| Formula | Symmetry | System | observed | Theory | Remark | Result |
|---|---|---|---|---|---|---|
| catamarcaite (Cu6GeWS8) | - | - | - | r²SCAN | - | percent expansion of the a axis for 1% volume expansion 0.35; percent c-axis strain at 1% volumetric strain 0.30 |
| SbB2O4F | P32 | at 300 K | - | r²SCAN | - | frequency at 50% cumulative lattice thermal conductivity for 100 nm grains 63 cm⁻¹; frequency at 90% cumulative lattice thermal conductivity for 100 nm grains 356 cm⁻¹ |
| high-pressure clinoenstatite (MgSiO3) | - | O 1s XPS peak | - | HSE | - | EB referred to the valence-band maximum (VBM) 527.78 eV |
| In4Sb2S9 | P-3c1 | at 300 K | - | r²SCAN | - | frequency at 50% cumulative lattice thermal conductivity for 100 nm grains 41 cm⁻¹; frequency at 90% cumulative lattice thermal conductivity for 100 nm grains 136 cm⁻¹ |
| Mg2FeNbO6 | R3 | - | - | r2SCAN+U and HSE06 | - | second-order elastic constant C11 311 GPa; second-order elastic constant C12 130 GPa; second-order elastic constant C13 99.2 GPa; second-order elastic constant C33 274 GPa; second-order elastic constant C44 75.3 GPa; second-order elastic constant C14 17.2 GPa |
| TiNb(PO4)3 | R3c | holes | - | r2SCAN + SOC | The holes are so heavy that they may hop rather than move in bands, which the calculation assumes | thermopower at 300 K for a doping level of 1e+18 cm⁻³ 722 μV K⁻¹; thermopower at 300 K for a doping level of 1e+19 cm⁻³ 524 μV K⁻¹; thermopower at 300 K for a doping level of 1e+20 cm⁻³ 330 μV K⁻¹; thermopower at 300 K for a doping level of 1e+21 cm⁻³ 146 μV K⁻¹ |
| YNiIn2 | Cmcm | - | - | r²SCAN | - | avg. on-site spring constant k of Y 90 N/m; avg. on-site spring constant k of Ni 90 N/m; avg. on-site spring constant k of In 107 N/m |
| Ca2CoWO6 | R3 | - | Ca2CoWO6 (P21/c): highest zone-centre phonon = 825 cm⁻¹ (powder, Raman) | r2SCAN+U | without LO-TO splitting | maximum zone-center phonon frequency (no LO-TO splitting) 834 cm⁻¹ |
| C4H11GaN2S2 | P21/c | - | - | r2SCAN+rVV10 | - | phonon cut-off frequency ν_max 3337 cm⁻¹; highest longitudinal-optic mode frequency at the Brillouin zone centre 3337 cm⁻¹; average phonon frequency 1218 cm⁻¹; Debye temperature from the mean lattice vibrational frequency 2337 K; width of the largest phonon bandgap 867 cm⁻¹; vibrational zero-point energy 226.6 meV atom⁻¹ |
| BaMg3(CO3)4 | R32 | - | - | r²SCAN | - | one-dimensional rms displacement of Ba atoms at 0 K 0.038 Å; one-dimensional rms displacement of Mg atoms at 0 K 0.052 Å; one-dimensional rms displacement of C atoms at 0 K 0.051 Å; one-dimensional rms displacement of O atoms at 0 K 0.061 Å |
| CaZrNi2As2 | P63/mmc | - | - | r²SCAN | - | λe-ph 0.40; share of the total EPC constant due to the three lowest-frequency phonon branches 21 %; superconducting Tc 0.21 K; anisotropic Tc 0.29 K; critical temperature Tc estimated with McMillan's equation 0.24 K; Allen–Dynes Tc 0.25 K |
| BaZnGe | P6_3/mmc | electron carriers | - | r2SCAN + SOC | The undoped crystal's own electrons and holes change the coefficient by 10 μV/K or more up to 10²¹ per cm³ at 300 K, up to 10²¹ at 600 K and up to 10²¹ at 900 K, and the second set's often at heavier doping and lower temperature too. Those values hang on the overlap, and on giving electrons and holes the same relaxation time. r2SCAN can close a real gap. HSE06 gives these bands no gap | thermopower at 300 K for a doping level of 1e+18 cm⁻³ -2 μV K⁻¹; thermopower at 300 K for a doping level of 1e+19 cm⁻³ -2 μV K⁻¹; thermopower at 300 K for a doping level of 1e+20 cm⁻³ -2 μV K⁻¹; thermopower at 300 K for a doping level of 1e+21 cm⁻³ -6 μV K⁻¹ |